AM05 predicts that Mg2Cd2HgTe5 in R3m has a volume of 34.7 Å³/atom. GGA-PBEsol gives half-Heusler HfCoBi in F-43m a calculated band gap of 1.01 eV. GGA-PBEsol gives Cu2InAlS4 in I-42m (remark: doubtful) a static dielectric constant of 10.9. r²SCAN predicts that Cs2SeI4 in I4/mmm (+2.4% biaxial strain in the (001) plane, other dimensions held) has a lowest optical phonon at the zone centre (negative if imaginary) of 17.88 cm⁻¹, a mean electronic relative permittivity of 3.366 and a long-wavelength refractive index (mean over directions) of 1.835. MACE-MPA-0+D3(BJ) (machine-learned potential) gives InAlTe3 in P2_1/m (remark: without LO-TO splitting) a highest zone-center phonon of 354 cm-1. HSE gives Sr4Ir4AlSnSi2 in I4mm a longitudinal speed of sound in a polycrystal of 3.279 km/s, a transverse speed of sound in a polycrystal of 2.063 km/s and an elastic Debye temperature of 233.9 K. GGA-PBEsol predicts that In2GaP2Sb in Cm has a bulk modulus of 60 GPa. EAM (force field) gives TiPtAuAg in I-4m2 an elastic constant C44 of 49.73 GPa, a Poisson's ratio (Hill average) of 0.398, a longitudinal speed of sound in a polycrystal of 3.710 km/s, a transverse speed of sound in a polycrystal of 1.524 km/s and an elastic Debye temperature of 201.9 K. r²SCAN gives Au3Ni2In in P-6m2 a formation energy of 0.13 eV/atom. PBEsol on HSE06 bands + spin-orbit coupling predicts that BaCa2S3 in P-3m1 has an electron mobility at 300 K (mean over directions) of 51.30 cm²/(V s), an electron mobility at 300 K (in the basal plane) of 52.66 cm²/(V s) and an electron mobility at 300 K (along c) of 48.58 cm²/(V s). DFT-LDA gives ScSb3Se4Te2 in Cm a hole mass (harmonic mean over directions) of 0.507 m_e. r2SCAN+D3(BJ) gives AuPS2 in Pm (remark: doubtful) a hole mass (harmonic mean over directions) of 0.820 m_e. GGA-PBEsol gives AsPO4 in Cmcm a static dielectric constant of 47.1. HSE gives AlSF in P4/nmm (remark: doubtful: so small a gap may close between the k-points) a calculated band gap of 0.08 eV. PET-MAD-S 1.6+D3(BJ) (machine-learned potential) predicts that Ga3PAs2 in I-4m2 (biaxially strained by -1.2% in the (001) plane) has a mean lattice thermal conductivity at 300 K of 33.59 W/(m K), a lattice thermal conductivity across the c axis at 300 K of 36.09 W/(m K) and a mean lattice thermal conductivity at 300 K with a single isotope of each element of 34.28 W/(m K). DD-PBE0 predicts that lithium orthotantalate in C2/m ((001) plane strained biaxially by -3%, remaining dimensions unchanged) has a calculated band gap of 4.38 eV. Experimentally, unstrained Li3TaO4 (alloy, Fm-3m) has a band gap of 4.65 eV. HSE06+D3(BJ) gives Sc2Si4O11 in P-1 (at the lattice parameters of Al2Si4O11) a lowest optical phonon at the zone centre (negative if imaginary) of -187.9 cm⁻¹. PET-OMat-S (machine-learned potential) predicts that CdCuGe2P4 in I-4 has a volume of 21.0 Å³/atom. r²SCAN predicts that NbRhNi2 in P4/mmm has a density of 10.07 g/cm³, a mean distance to the nearest neighbour of 2.613 Å, a lattice constant a of 3.696 Å, a lattice constant c of 3.780 Å and a mean distance from the Ni site to its 12 nearest neighbours of 2.633 Å. MACE-MPA-0 (machine-learned potential) gives Ca6HfSe2S6 in Fm-3m an energy of mixing from Ca6HfS8 and Ca6HfSe8 in the Fm-3m structure of 6.555 meV/atom, a Poisson's ratio (Hill average) of 0.236, a longitudinal speed of sound in a polycrystal of 5.237 km/s, a transverse speed of sound in a polycrystal of 3.079 km/s and an elastic Debye temperature of 345.1 K. HSE predicts that Hf2SnN in R3m has a calculated band gap of 0.00 eV. optB88-vdW gives Ga4CN2O in I-42m (at the lattice parameters of Al4CN2O) a calculated smallest direct gap of 2.111 eV. HSE predicts that CdMn2TiO6 in R3 has a formation energy of -2.09 eV/atom. r²SCAN predicts that PbGe5 in Imm2 has a density of 6.178 g/cm³, a mean distance to the nearest neighbour of 2.501 Å, a lattice constant a of 4.147 Å, a lattice constant b of 12.48 Å, a lattice constant c of 5.923 Å and a mean distance from the Pb site to its 4 nearest neighbours of 2.704 Å.